DFT results

| Formula | Space group | System | Functional | Remark | Result | expt. |
|---|---|---|---|---|---|---|
| ScGa2Al3N6 | Cm | - | PET-MAD-S 1.6 (machine-learned potential) | - | transverse wave speed c$_T$ in a polycrystalline solid 4.837 km s⁻¹; Debye characteristic temperature from elastic data 712.8 K | - |
| rutile SnO2 | P42/mnm | neutral F interstitial, 24-atom cell | DFT-PBEsol | - | total magnetic moment per cell 1 μ_B; maximum atom-resolved spin moment 0.321 μ_B | - |
| trigonal PtS$_2$ | P$\bar{3}$m1, no. 164 | sheet, 3 ML | PBE+D3(BJ) | - | cleaving energy 0.62 J/m² | - |
| (010) orthorhombic PtPd$_5$Si$_3$ surface | Amm2, no. 38 | d$_{slab}$ = 22.2 Å | DFT-PBEsol | - | work function 4.80 eV | - |
| trigonal Zr$_2$S$_3$Te | P3m1, no. 156 | neutral vacancy on the Zr sublattice (V$_{Zr}$) (3-fold site), 24-atom simulation cell, with respect to the elemental phases | r2SCAN+D3(BJ)-ATM+SOC | doubtful: it includes the strain energy of another functional's geometry | defect formation energy 4.38 eV | - |
| monoclinic ZrSn$_3$S$_8$ | P2/m, no. 10 | - | DFT (LDA) | - | effective mass of electrons 0.52 m₀ | - |
| Mn3Sn | P63/mmc | (0001) surface, 6.4 Å film | DFT-PBEsol | - | electronic DOS in a window of about ±0.2 eV centered on the Fermi energy 1.312 states/eV per atom; spin polarisation near the Fermi level -4.41 %; maximum atom-resolved spin moment 2.353 μ_B | - |
| Al4TaNb3O16 | Immm | - | DFT-r2SCAN | - | volume 10.3 Å3/atom | - |
| NaCl-type NaBr | - | Cl-for-Br substitution (Cl$_{Br}$), sublattice concentration 1/16 | PET-OMat-S (machine-learned potential) | - | substitution energy E$_{sub}$ -0.48 eV | - |
| TiHf2NbC4 | C2/m | (010) surface, 6.4 Å film | DFT-r2SCAN | - | electronic DOS in a window of about ±0.2 eV centered on the Fermi energy 0.372 states/eV per atom | - |
| (001) monoclinic Co$_2$Al$_5$ surface | C2/m, no. 12 | d$_{slab}$ = 5.9 Å | DFT (LDA) | - | E$_{surf}$ 1.69 J/m² | - |
| Ba2FeNbO6 | P4/mmm | N substituting for O (next to 2 Nb), 16.7% N | DFT-PBEsol | - | a 4.036 Å; length of lattice vector c 7.899 Å; average bond length at the dopant site (2 nearest neighbors) 2.015 Å; volume change per atom -2.294 % | - |
| AuPdSn2 | P-3m1 | (11-20) surface, 6.3 Å film | DFT-PBE | - | mean nearest-neighbour distance 2.729 Å; distance between the top and bottom atomic planes of the slab 4.113 Å; shortest interatomic distance 2.669 Å | - |
| orthorhombic MgZnSiO$_4$ | Imma, no. 74 | neutral Si antisite on the Zn site (Si$_{Zn}$), 28-atom simulation cell, with respect to the elemental phases | MACE-MPA-0 (machine-learned potential) | - | defect formation energy 1.07 eV | - |
| ZrTi3S2O6 | C2/m | - | r2SCAN+rVV10 | doubtful: it includes the strain energy of another functional's geometry | formation energy from the elements -2.78 eV/atom | - |
| orthorhombic Nb$_4$W$_2$TaMo$_3$ | Amm2, no. 38 | - | DFT-PBE | - | theoretical E$_g$ 0.00 eV | - |
| (11$\bar{2}$0) rhombohedral GaAlN$_2$ surface | R3m, no. 160 | d$_{slab}$ = 4.7 Å | DFT-PBEsol | - | theoretical E$_g$^dir 1.434 eV | - |
| BiSbI$_6$ | - | sheet | DFT-r2SCAN | - | EA 3.91 eV | - |
| rhombohedral BeSnAs$_2$ | R3m, no. 160 | - | BLYP+D3(BJ) | doubtful | Hill-averaged shear modulus G$_H$ 45.54 GPa; VRH Young's modulus 118.8 GPa; elastic stiffness constant C$_{11}$ 178.6 GPa; elastic stiffness constant C$_{12}$ 85.37 GPa; elastic stiffness constant C$_{13}$ 51.13 GPa; elastic stiffness constant C$_{33}$ 181.5 GPa | - |
| AgCu$_3$O$_2$ | - | (0001) film, about 12 Å thick, orientation given in the ordered crystal's axes, with selenium in place of the outermost oxygen | DFT (LDA) | - | E$_{vac}$ − E$_{VBM}$ 5.26 eV | - |
| (100) orthorhombic Si$_2$CGe surface | Pmn2$_1$, no. 31 | d$_{slab}$ = 10.1 Å | DFT-PBEsol | - | E$_{surf}$ 1.06 J/m² | - |
| fergusonite YNbO4 | C2/c | - | DFT-PBE | - | theoretical E$_g$ 3.61 eV | band gap = 4.55 eV (monoclinic fergusonite, powder, UV-vis diffuse reflectance) |
| (100) orthorhombic HfMoSi surface | Pnma, no. 62 | d$_{slab}$ = 3.5 Å | DFT-PBEsol | - | work function 3.62 eV | - |
| trigonal Ba$_2$SrO$_3$ | P$\bar{3}$m1, no. 164 | La-for-Ba substitution (La$_{Ba}$), doped with 25% lanthanum | DFT-PBE | - | a 3.796 Å; length of lattice vector c 9.454 Å; average bond length at the dopant site (6 nearest neighbors) 2.533 Å; volume change per atom -4.465 % | - |